crystal & symmetry & system & functional & remark & computed band-gap energy [eV] & experimental value \\
\hline
AlBNAs & #160 & - & DFT (PBEsol) & - & 0.00 & - \\
Ta$_2$O$_5$ (tantala) & #55 & - & HSE06@PBE & - & 4.83 & Ta2O5 (Amm2): band gap 4.0 eV (powder, diffuse reflectance) \\
CdNiO$_2$ & #47 & - & LAK & - & 0.89 & - \\
CdFe$_2$O$_4$ (cadmium ferrite) & #141 & ε$_{biax}$ = +2% in the (001) plane & DFT (r2SCAN) & - & 0.96 & CdFe2O4 (Fd-3m): band gap 2.3 eV (n-type electrode) \\
zinc blende beryllium selenide & #216 & - & GW (G₀W₀@PBE) & - & 3.89 & band gap 4.0 eV \\
SrGa2Se4 & Cccm & +2.4% biaxial strain in the (010) plane, other dimensions held & HSE06@PBE & - & 2.73 & - \\
ordered Nb$_{0.5}$Ta$_{0.5}$Si & #65 & - & DFT (r2SCAN) & - & 0.00 & - \\
PbSrHf$_2$O$_6$ & #187 & constrained to the PbSrPt$_2$O$_6$ lattice & BLYP & - & 2.53 & - \\
WS$_2$ (tungsten disulphide) & #164 & pressure: 3 GPa & GFN1-xTB (tight binding) & - & 0.00 & WS2 (phase not stated): band gap 1.4 eV (n-type, approximate value) \\
double perovskite La2CrFeO6 & R-3 & -3% uniaxial strain along [0001], other dimensions held & AM05 & not the ground state & 0.00 & - \\
CePbGa2O6 & R32 & -2.25% uniaxial strain along [0001] & DFT (PBE) & - & 0.44 & - \\
Sc$_2$GaN$_3$ & #164 & - & DFT (PBEsol) & - & 0.72 & - \\
Li3PSeS3 & Ama2 & - & DFT (LDA) & - & 2.38 & - \\
BiSbS$_2$I$_2$ & #31 & +0.5% axial strain in the [100] direction & GW (G₀W₀@PBE) & - & 2.19 & - \\
Hf$_2$ZrTaO$_8$ & #38 & -3% axial strain in the [010] direction & DFT (PBEsol) & - & 0.00 & - \\
Ba2RuTaO6 & P4/mmm & - & AM05 & - & 0.00 & - \\
SnSeTe & R3m & on the lattice of MoSeTe & rev-vdW-DF2 & - & 0.00 & - \\
Bi2Te2Se & R-3m & -1.5% biaxial strain in the (0001) plane & DFT (LDA) & doubtful: the gap is so narrow that the bands may be crossed or inverted & 0.12 & unstrained Bi2Te2Se (kawazulite, rhombohedral tetradymite-type, R-3m): band gap 0.3 eV (single crystal, 295 K, infrared reflectance with Kramers-Kronig analysis) \\
Sc$_2$InN$_3$ & #139 & ε$_{biax}$ = -0.5% in the (001) plane & HSE03 & - & 1.37 & - \\
Hg$_2$ZnSeTe$_2$ & #44 & - & DFT (PBE) & - & 0.00 & - \\
CuPt-ordered Ga2PAs & R3m & - & DFT (PBEsol) & - & 0.94 & GaP0.5As0.5 (alloy, F-43m): band gap 2.05 eV \\
MnRh3B2C2 & P-6m2 & -2.4% uniaxial strain along [0001] & DFT (LDA) & - & 0.00 & - \\
ordered Ti$_{0.5}$Hf$_{0.5}$C & #166 & - & rSCAN & - & 0.00 & - \\
Sc$_5$InN$_6$ & #12 & ε$_{biax}$ = +1% in the (001) plane & DFT (LDA) & - & 0.57 & - \\
MnPS$_3$ (manganese phosphorus trisulfide) & #12 & ε$_{biax}$ = +2.4% in the (001) plane & DFT (PBE) & - & 1.11 & unstrained MnPS3 (monoclinic, C2/m): band gap 3.0 eV \\
8H-ZnS & P63mc & - & hybrid DFT (HSE06) & - & 3.50 & band gap 3.83 eV (8H) \\
ReMoS4 & - & sheet, +1.6% uniaxial strain in its plane, at right angles to a shortest lattice vector & DFT (PBE) & - & 0.00 & - \\
MgCuSe$_2$ & #156 & - & DFT (PBE) & - & 0.00 & - \\
CdCl$_2$ (cadmium(II) chloride) & #166 & - & HSE06@PBE & - & 4.71 & band gap 6.4 eV (single crystal, near-normal-incidence reflectance) \\
ordered SnS$_{0.25}$Se$_{0.75}$ & #6 & - & DFT (PBE) & - & 0.62 & SnS0.25Se0.75 (alloy, Pnma): band gap 0.94 eV (300 K) \\
HgZn4Se4Te & Imm2 & -1.2% biaxial strain in the (001) plane & hybrid DFT (HSE06) & - & 1.29 & - \\
Pd$_3$PtSe$_4$S$_4$ & #2 & biaxially strained by +3% in the (001) plane, cell otherwise fixed & DFT (PBEsol) & - & 0.00 & - \\